Simulation summary

monoclinic PtCuAl2 in No. 10
functional: EAM (force field)
remark: doubtful: it relaxed to a cell whose proportions differ from the given one's by over 8%
volume: 14.3 Å³ per atom

tetragonal Hg5Se4Te in No. 119
functional: PET-OMat-S (machine-learned potential)
energy of formation: -0.18 eV per atom

ZnSiN2 in R-3m, -1% biaxial strain in the (0001) plane
functional: DFT (PBEsol)
energy relative to the unstrained cell: 3.316 meV/atom
mean in-plane stress, positive in tension: -6.332 GPa

orthorhombic TaTiO4 in No. 65
functional: WC
calculated band gap: 0.00 eV

monoclinic TiVO4 in No. 3
functional: RPBE
net moment: 0.17 μB per atom

tetragonal Fe2Co3Pt3 in No. 115, in the unit cell of Fe2Co3Ni3
functional: DFT (PBEsol)
calculated band gap: 0.00 eV

monoclinic Ga8Se7S in No. 8
functional: hybrid DFT (HSE06)
calculated band gap: 1.73 eV

orthorhombic TiCr2Ge6 in No. 21, (001) in-plane biaxial strain of -4.5%
functional: PET-OMat-S (machine-learned potential)
volume: 14.0 Å³ per atom

trigonal SrCeO3 in No. 156, (0001) in-plane biaxial strain of -1%
functional: DFT (PBE)
static permittivity: 25.8

WSSe, sheet
functional: MACE-MPA-0 (machine-learned potential)
energy of formation: -0.69 eV per atom

β-SrSi2 in No. 141
functional: DFT (LDA)
density of states within about 0.2 eV of the Fermi level: 0.268 states/eV per atom

cubic VSi3 in No. 223
functional: r²SCAN+rVV10
volume: 13.1 Å³ per atom

WO2Cl in P4/mmm, +1.6% biaxial strain in the (001) plane, other dimensions held
functional: DFT (r2SCAN)
density of states within about 0.2 eV of the Fermi level: 0.325 states/eV per atom
mean Fermi velocity: 6.434 10⁵ m/s

Si-III, (001) in-plane biaxial strain of +2%
functional: EDIP (force field)
volume: 18.8 Å³ per atom
lab value: unstrained Si (Ia-3): volume 18.26 Å³/atom (diffraction)

hexagonal Na2AgSn in No. 194
functional: MACE-MPA-0 (machine-learned potential)
lowest optical phonon at the zone centre (negative if imaginary): 34.50 cm⁻¹

delta′-NbN, ε_[0001] = +2%, uniaxial
functional: DFT (r2SCAN)
density of states within about 0.2 eV of the Fermi level: 0.181 states/eV per atom
mean Fermi velocity: 3.894 10⁵ m/s
energy relative to the unstrained cell: 7.819 meV/atom
uniaxial stress, positive in tension: 11.67 GPa

tetragonal ZrTi2N3 in No. 139
functional: PW91
density of states within about 0.2 eV of the Fermi level: 0.386 states/eV per atom

monoclinic TaNbS5 in No. 6
functional: PET-OMAD-S (machine-learned potential)
volume: 23.9 Å³ per atom

trigonal BaAlGeH in No. 156, ε_[0001] = -0.75%, uniaxial
functional: DFT (LDA)
volume: 20.0 Å³ per atom
lab value: unstrained BaAlGeH (P3m1): volume 21.32 Å³/atom (300 K, diffraction)

monoclinic PtPdAu2 in No. 10
functional: DFT (PBE)
energy of formation: -0.02 eV per atom

Ge2SeTe, sheet
functional: r²SCAN+rVV10
hole mass (harmonic mean over directions): 0.142 m_e

trigonal VSiC2 in No. 156, (0001) in-plane biaxial strain of +1.6%
functional: PET-OMAD-S (machine-learned potential)
energy relative to the unstrained cell: 6.902 meV/atom
mean in-plane stress, positive in tension: 6.264 GPa

Ga3AlP2As2 in Cm
functional: DFT (PBE)
volume: 22.6 Å³ per atom

monoclinic Ga3NPAs in No. 8, (001) in-plane biaxial strain of +2%
functional: DFT (PBEsol)
lattice constant a: 12.47 Å
lattice constant b: 3.747 Å
lattice constant c: 5.073 Å
density: 5.090 g/cm³
mean distance to the nearest neighbour: 2.127 Å
shortest distance from Ga to its first shell of neighbours: 1.963 Å

tetragonal Ga4SbAs2P in No. 111
functional: PET-OMat-S (machine-learned potential)
volume: 24.6 Å³ per atom

InY2AlN4 in P3m1, +0.5% biaxial strain in the (0001) plane
functional: DFT (PBEsol)
strain normal to the (0001) plane: -0.685 %

tetragonal InAlSb2 in No. 115, (110) in-plane biaxial strain of +1%
functional: DFT (PBEsol)
mean electron mass: 0.03 electron masses

Cu3Cl2Br in I4/mmm
functional: DFT (PBEsol)
energy of formation: -0.22 eV per atom

monoclinic Sb2GaP2As in No. 8
functional: PET-OMat-S (machine-learned potential)
shear modulus (Hill average): 10.82 GPa
Young's modulus (Hill average): 27.26 GPa
Poisson's ratio (Hill average): 0.260
longitudinal speed of sound in a polycrystal: 2.793 km/s
transverse speed of sound in a polycrystal: 1.591 km/s
elastic Debye temperature: 171.1 K

rhombohedral TaV2MoSe6 in No. 146, (0001) in-plane biaxial strain of +2.25%
functional: DFT (PBE)
remark: doubtful: the smearing may have much effect on the result
net moment: 0.28 μB per atom

monoclinic Sn2GeC in No. 6
functional: DFT (PBEsol)
energy of formation: 0.51 eV per atom

monoclinic W3MoSe6Te2 in No. 6, -2.4% equibiaxial strain in (001), other strain components zero
functional: SevenNet-l3i5+D3(BJ) (machine-learned potential)
energy relative to the unstrained cell: 15.60 meV/atom
mean in-plane stress, positive in tension: -5.117 GPa